First-principles data

Formula & Space group & System & Method & Remark & Result & measured \\
\hline
SrO2 & Immm & -1% uniaxial strain along [100] & DD-r2SCANH & - & calculated Eg^dir 6.086 eV & - \\
LaScNi4In2 & P-6m2, no. 187 & - & DFT-LDA & - & mean atomic volume 16.7 Å3/atom & - \\
CuMn2SnO6 & R3 & - & DFT (PBEsol) & - & N(E) within ~0.2 eV of EF 0.303 states/eV per atom; spin polarisation of the electronic states near the Fermi level 98.34 %; maximum site-projected spin moment 3.202 μ_B & - \\
CaIr2SiPb & I4mm, no. 107 & - & r2SCAN meta-GGA & - & mean atomic volume 19.8 Å3/atom & - \\
CdAl2SnO6 & P-3m1, no. 164 & - & HSE06+D3(BJ) & - & electron effective mass 0.43 m0 & - \\
Sn3S2Se4 & Cm, no. 8 & (001) plane strained biaxially by +1% & HSE06+D3(BJ) & - & calculated Eg^dir 1.513 eV & - \\
hexagonal Pd2Ge & P-62m, no. 189 & (0001) plane strained biaxially by +1% & r2SCAN meta-GGA & - & mean atomic volume 15.1 Å3/atom & - \\
CdSb2 & I4122, no. 98 & (110) plane strained biaxially by -0.75% & DFT-LDA & - & mean atomic volume 29.7 Å3/atom & - \\
AsTeF & P63mc, no. 186 & - & SOGGA & - & mean electronic dielectric constant ε∞ 11.11; orientationally averaged refractive index in the long-wavelength limit 3.333 & - \\
MgCN2 & P63/mmc & - & HISS & - & calculated Eg^dir 6.074 eV & - \\
PbO2 & I41/amd & - & r2SCAN meta-GGA & - & mean atomic volume 16.1 Å3/atom & PbO2 (P42/mnm): volume 13.88 Å³/atom (diffraction) \\
Si3Ge2Sn & P3m1, no. 156 & - & r2SCAN meta-GGA & - & mean atomic volume 23.2 Å3/atom & - \\
TiRuRhGe & F-43m, no. 216 & - & HSE06 hybrid DFT & without LO-TO splitting & top zone-centre optical mode 245 cm-1 & - \\
Rb2Mg2PSb & P4mm & - & DFT (PBEsol) & - & elastic stiffness c13 13.71 GPa; elastic stiffness c33 33.92 GPa; elastic stiffness c44 11.51 GPa; VRH Poisson's ratio 0.225; speed of sound (longitudinal, polycrystalline) 3.651 km/s; transverse wave speed cT in a polycrystalline solid 2.174 km/s & - \\
AgIn2AlF6 & Fm-3m, no. 225 & - & DFT (PBEsol) & - & E_f -2.24 eV per atom & - \\
BeInAlTeSe3 & P1, no. 1 & - & DFT (PBEsol) & doubtful & static relative permittivity 10.7 & - \\